DFT results

When SnBr2 (tin dibromide) in C2/m (+1.5% uniaxial strain along [100]) is calculated with DFT-HSE06, the calculated bandgap is 2.5 eV. As measured, unstrained SnBr2 (Pnma) has a band gap of 3.4 eV (powder, 300 K, diffuse reflectance).
We ran PET-OMat-S (machine-learned potential) on Al3CuMg3Si2 in P-62m and found that its isotropic shear modulus μ (Hill approximation) is 40.80 GPa, its E_Hill is 103.4 GPa, its elastic stiffness c11 is 135.8 GPa, its elastic stiffness c12 is 54.85 GPa, its elastic stiffness c13 is 41.74 GPa and its elastic stiffness c33 is 121.8 GPa.
We ran DFT-HSE06 on Mn2CaSi2N in I4/mmm (remark: not the ground state) and found that its average DOS within approximately ±0.2 eV of the Fermi level is 0.415 states/eV per atom, its spin polarisation in the vicinity of the Fermi level is -53.69 % and its highest spin magnetic moment among all atomic sites is 3.515 μ_B.
When Ti3Mn2Fe in P4/mmm is calculated with DFT-r2SCAN (remark: doubtful; without LO-TO splitting), the top zone-centre optical mode is 277 cm^-1.
When tetragonal perovskite lead(II) titanate (+1.2% shear strain between [100] and [001]) is calculated with PET-OMat-S (machine-learned potential) (remark: doubtful: it relaxed to a cell whose proportions differ from the given one's by over 8%), the strain energy per atom is 0.220 meV per atom and the tangential stress is 0.416 GPa.
We ran PET-OMat-S (machine-learned potential) on AgMgSrSi2 in I-4m2 (remark: without LO-TO splitting) and found that its top zone-centre optical mode is 407 cm^-1.
We ran DFT-PBEsol on Zn3Pt2Sr in P6/mmm (+1.12% shear strain between [11-20] and [1-100]) (remark: without LO-TO splitting) and found that its top zone-centre optical mode is 226 cm^-1.
When SnBa2F6 in Immm is calculated with DFT-PBEsol, the bulk modulus B is 67 GPa.
When Hf4N in Cmmm is calculated with HISS, the volume is 19 Å³/atom.
We ran r2SCAN+rVV10 on η-trimanganese dinitride in I4/mmm (+3% biaxial strain in the (001) plane, other dimensions held) and found that its average DOS within approximately ±0.4 eV of the Fermi level is 0.268 states/eV per atom, its highest spin magnetic moment among all atomic sites is 3.637 μ_B, its strain energy per atom is 18.63 meV per atom and its ⟨σ∥⟩ (tension positive) is 9.085 GPa. Experiment gives unstrained Mn3N2 (I4/mmm) an ordered moment of 3.4 μB (for Mn, 11 K, neutron powder diffraction).
We ran DFT-r2SCAN on Cd4MgTe2Se3 in P1 (on the lattice of MgZn4Te2Se3) and found that its calculated bandgap is 1.8 eV.
We ran EAM (force field) on Pd4Au in I4/mmm and found that its lowest zone-center optical phonon frequency (negative if imaginary) is 91.02 cm^-1.
We ran PET-OMAD-S (machine-learned potential) on LiO (dilithium peroxide) in P-62m and found that its isotropic average of the lattice thermal conductivity tensor at 300 K is 6.308 W/mK, its κL (⊥ c, 300 K) is 5.127 W/mK, its phonon thermal conductivity along the c-axis at 300 K is 8.670 W/mK and its average lattice thermal conductivity of the isotopically pure crystal at 300 K is 6.330 W/mK.
When VTiGe in P4/nmm is calculated with DFT-PBEsol, the isotropically averaged Drude plasma energy is 3.790 eV, the basal-plane Drude plasma energy ħω_p is 4.186 eV, the free-carrier plasma energy in the c direction is 2.836 eV, the directionally averaged resistivity–mean free path product is 13.59 10⁻¹⁶ Ω m², the basal-plane resistivity scaling figure of merit (ρ0λ) is 11.69 10⁻¹⁶ Ω m² and the ρ × λ parallel to the c axis is 20.14 10⁻¹⁶ Ω m².
When Sb6S3Se2Te4 in Cm is calculated with optB88-vdW (remark: doubtful: the gap is so narrow that the bands may be inverted), the mh* (harmonic average over directions) is 0.247 mₑ.
We ran DFT-HSE06 on CsK3Ag2As2 in Pm and found that its volume is 32 Å³/atom.